First-principles data

lithium chloride (LiCl) (F-43m) was studied in SCAN+rVV10, where its volume equals 19.9 Å³/atom. Experimentally, LiCl (Fm-3m) has a volume of 17.00 Å³/atom (diffraction). A Li-for-Cr substitution (LiCr) in Fr2CrSe2 (Ibam) (substitution level 1/6) was studied in HISS, where its net spin moment of the cell equals 19 μB and its largest spin moment on one atom equals 3.541 μB. Within r²SCAN+SOC, a Cu-for-Au substitution (CuAu) in Hf5Co2Au (I4/mcm) (substitution level 1/4) is found to have a density of states within about 0.4 eV of the Fermi level of 0.849 states/eV per atom. A neutral vacant Ba site (VBa) in Ba2Au4In3Sb (P-4m2) (supercell size: 30 atoms, reference: pure elements) was studied in PET-OMAD-S (machine-learned potential), where its formation energy equals 3.15 eV. Within HSE, a (001) slab of Rb3AuSn4 (Pmmn) (thickness t = 13.1 Å) is found to have a surface energy of 0.42 J/m2. ordered Sn0.5Si0.5C3 (I-4) was studied in GFN1-xTB (tight binding), where its electron effective mass equals 0.77 m_e. Within r²SCAN, the (001) surface of CsAuTeSe2 (C2/c) (3.6 Å film) is found to have a surface energy of 0.12 J/m2. La3CrAlS7 (P63) was studied in PBEsol+DMFT, where its largest lasting moment of a d shell in the paramagnet equals 3.848 μB and its largest instantaneous moment of a d shell equals 3.980 μB. An Ag-for-Pt substitution (AgPt) in PtNiAl2 (I-4m2) (substitution level 1/9) was studied in TM, where its density of states within about 0.4 eV of the Fermi level equals 0.250 states/eV per atom. Within HSEsol, a (100) slab of VCu3O6 (Cmc21) (thickness t = 7.9 Å) (remark: doubtful: it includes the strain energy of another functional's geometry) is found to have a surface energy of 0.58 J/m2. Within N12, a (110) slab of Li2UBr6 (C2/m) (thickness t = 11.3 Å) is found to have an ionization potential of 5.28 eV. A neutral N interstitial in Ta5WMo6 (Immm) (24-atom cell) was studied in GGA-PBEsol, where its density of states within about 0.4 eV of the Fermi level equals 0.565 states/eV per atom. A (101) slab of Nb4WSi3 (I4/mcm) (thickness t = 4.5 Å) was studied in HISS (remark: doubtful: it includes the strain energy of another functional's geometry), where its surface energy equals 2.54 J/m2. Within r²SCAN+D3(BJ), the (110) surface of La2AuP2O (C2/m) (8.0 Å film) is found to have an ionization potential of 3.04 eV. Within r²SCAN, a neutral Ba vacancy in BaSrZn2 (P4/mmm) (32-atom cell) is found to have a density of states within about 0.4 eV of the Fermi level of 0.817 states/eV per atom. Within SevenNet-l3i5 (machine-learned potential), a (11-20) slab of MgLaNi2As2 (P-3m1) (thickness t = 8.2 Å) is found to have a surface energy of 0.82 J/m2. A Cl-for-S substitution (ClS) in NbWSSe3 (Pmn21) (substitution level 1/4) was studied in rVV10, where its density of states within about 0.4 eV of the Fermi level equals 0.413 states/eV per atom. Within r²SCAN+D3(BJ), SrMg2Ag2Sn2 (R-3m) is found to have a density of states within about 0.2 eV of the Fermi level of 0.220 states/eV per atom. NiPtAgCuAl4 (Pmm2) was studied in vdW-DF3-opt2, where its density of states within about 0.4 eV of the Fermi level equals 0.309 states/eV per atom. Within GGA-PBEsol, the (11-20) surface of B2NP (R3m) (7.3 Å film) is found to have an electron affinity of 4.81 eV. Ti2GaC (R-3m) was studied in HSE, where its density of states within about 0.4 eV of the Fermi level equals 0.262 states/eV per atom. Mg3HfZr2Ni3 (Amm2) was studied in HSE, where its density of states within about 0.4 eV of the Fermi level equals 0.648 states/eV per atom and its energy of mixing from MgZrNi and MgHfNi in the P-62m structure equals -0.206 meV/atom. Ga2Al3BSb5As (Cm) was studied in r²SCAN, where its hole mass (harmonic mean over directions) equals 0.141 m_e and its energy of mixing from Ga2Al3BAs6 and Ga2Al3BSb6 in the Cm structure equals 14.48 meV/atom. Within GGA-PBEsol, a (001) slab of CoRuP2 (P21/m) (thickness t = 17.3 Å) is found to have a calculated band gap of 0.00 eV. Within SevenNet-l3i5 (machine-learned potential), a Ni-for-Co substitution (NiCo) in HoCoIn5 (P4/mmm) (substitution level 1/4) is found to have a substitution energy of -0.24 eV. A (100) slab of ordered Sc0.5In0.5N (Pmma) (thickness t = 11.3 Å) was studied in GGA-PBEsol, where its work function equals 3.90 eV. The (100) surface of CoSn2 (I4/mcm) (12.6 Å film) was studied in r²SCAN, where its mean distance to the nearest neighbour equals 2.589 Å, its distance between the film's outermost nuclei equals 11.67 Å and its shortest distance between two atoms equals 2.529 Å. Within r²SCAN, a (100) slab of PtNi2Ga (I-4m2) (thickness t = 7.5 Å) is found to have a density of states within about 0.2 eV of the Fermi level of 1.188 states/eV per atom. A Na-for-Cu substitution (NaCu) in stannite-type Cu2ZnSiTe4 (substitution level 1/10) was studied in r²SCAN, where its lattice constant a equals 5.997 Å, its lattice constant c equals 12.07 Å, its mean distance from the doped site to its 4 nearest neighbours equals 2.859 Å and its change in volume per atom equals 2.117 %. Zn2Cr3AlSe8 (R-3m) was studied in r²SCAN, where its lattice constant a equals 7.462 Å and its lattice constant c equals 18.25 Å. W2NbGe2Si4 (Fmm2) was studied in rSCAN, where its density of states within about 0.4 eV of the Fermi level equals 0.251 states/eV per atom. Within GGA-PBEsol, Mg2Cd2Hg4Te7Se (I4mm) is found to have a volume of 26.5 Å³/atom.